Cd₅Te₄Se (P3m1, no. 156); G0W0 with spin-orbit coupling; calculated E_gap: 1.10 eV; vs experiment: Cd5Te4Se (alloy, F-43m): band gap 1.43 eV (photoluminescence)
Na2SrSiS4 (I-42m); DFT-HSE06; calculated E_gap: 4.12 eV; vs experiment: Na2SrSiS4 (R3c): band gap 3.87 eV (powder, 295 K, diffuse reflectance)